{"formula": "TaRuCu2", "sg": "P4/mmm", "xc": "PET-OMat-S (machine-learned potential)", "B0 [GPa]": 202}
{"formula": "cadmium tin diarsenide", "sg": "R-3m", "xc": "MACE-MPA-0 (machine-learned potential)", "B0 [GPa]": 61}
{"formula": "Al2 Hf1 N5 Zr2", "sg": "R-3m", "xc": "PET-MAD-S 1.6 (machine-learned potential)", "B0 [GPa]": 221}
{"formula": "In2 Ni3 Sn2", "sg": "C2/m", "xc": "PET-OMat-S (machine-learned potential)", "B0 [GPa]": 92}
{"formula": "ordered Hf0.5Ti0.5NCl", "sg": "Pmm2", "xc": "SevenNet-0+D3(BJ) (machine-learned potential)", "B0 [GPa]": 42}
{"formula": "Ge3 Si2 Sn1", "sg": "I-4m2", "xc": "GFN1-xTB (tight binding)", "B0 [GPa]": 73}
{"formula": "ordered LiCa2Zn0.5Cd0.5", "sg": "R-3m", "xc": "DFT (PBE)", "B0 [GPa]": 28}
{"formula": "HfZrN", "sg": "Cmmm", "xc": "SevenNet-l3i5 (machine-learned potential)", "B0 [GPa]": 172}
{"formula": "IrO2", "sg": "P42/mnm", "xc": "rev-vdW-DF2", "B0 [GPa]": 283}
{"formula": "Al1 B2 N3", "sg": "P3m1", "xc": "rVV10", "B0 [GPa]": 103}
{"formula": "germanium", "xc": "GFN1-xTB (tight binding)", "B0 [GPa]": 69, "measured": "bulk modulus = 75 GPa (4-coordinated)"}
{"formula": "wurtzite gallium monoarsenide", "xc": "PET-MAD-S 1.6+D3(BJ) (machine-learned potential)", "B0 [GPa]": 66, "measured": "GaAs (F-43m): bulk modulus = 75.3 GPa (293 K)"}
{"formula": "In3GaP4", "sg": "P-43m", "xc": "r2SCAN+rVV10", "B0 [GPa]": 75}
{"formula": "Ti2HfCN2", "sg": "P3m1", "xc": "MACE-MPA-0 (machine-learned potential)", "B0 [GPa]": 274}
{"formula": "copper", "xc": "DFT (PBEsol)", "B0 [GPa]": 166, "measured": "bulk modulus = 135.3 GPa (single crystal, from literature single-crystal elastic constants)"}
{"formula": "Co3 Fe1", "sg": "Pm-3m", "xc": "PET-OMat-S (machine-learned potential)", "B0 [GPa]": 183}
{"formula": "RuNiAl2", "sg": "P4/mmm", "xc": "DFT (PBEsol)", "B0 [GPa]": 192}
{"formula": "beta-scandium", "xc": "DFT (PBE)", "B0 [GPa]": 54, "measured": "Sc (P63/mmc): bulk modulus = 56.9 GPa"}
{"formula": "C1 Sc3 Sn1", "sg": "Pm-3m", "xc": "DFT (PBEsol)", "B0 [GPa]": 110}
{"formula": "Pb3Sn", "sg": "R3m", "xc": "DFT (PBE)", "B0 [GPa]": 28}
{"formula": "Al2 Ni1 Rh1", "sg": "P4/mmm", "xc": "DFT (PBE)", "B0 [GPa]": 173}
{"formula": "aluminium nitride", "case": "at a pressure of 10 GPa", "xc": "PW91", "B0 [GPa]": 232, "measured": "AlN (wurtzite, P63mc) at ambient pressure: bulk modulus = 210.1 GPa (Brillouin scattering)"}
{"formula": "wurtzite cadmium(II) telluride", "xc": "DFT-LDA", "B0 [GPa]": 45, "measured": "CdTe (zincblende, F-43m): bulk modulus = 44.5 GPa"}
{"formula": "C3 Sn5", "sg": "P-43m", "xc": "DFT (PBEsol)", "B0 [GPa]": 90}
{"formula": "As2 B5 N3", "sg": "Imm2", "xc": "GFN1-xTB (tight binding)", "B0 [GPa]": 242}
{"formula": "Cs1 O6 S2", "sg": "R-3m", "xc": "DFT (PBE)", "B0 [GPa]": 121}
{"formula": "C54 RuAl2", "xc": "MACE-MPA-0 (machine-learned potential)", "B0 [GPa]": 184}
{"formula": "ordered GeS0.5Te0.5", "sg": "R-3m", "xc": "PET-OMAD-S (machine-learned potential)", "B0 [GPa]": 62}
{"formula": "ordered Ga0.5Al0.5Sb", "sg": "F-43m", "xc": "PET-OMAD-S (machine-learned potential)", "B0 [GPa]": 48}
{"formula": "gold", "xc": "DFT (PBEsol)", "remark": "doubtful", "B0 [GPa]": 178, "measured": "bulk modulus = 165 GPa"}
{"formula": "β-indium(II) selenide", "xc": "optB88-vdW", "B0 [GPa]": 26, "measured": "InSe (3-layer polytype, R3m): bulk modulus = 35 GPa (ultrasonic measurement)"}
{"formula": "cubic barium metatitanate", "sg": "Pm-3m", "xc": "r2SCAN meta-GGA", "B0 [GPa]": 181, "measured": "bulk modulus = 200 GPa (cubic perovskite)"}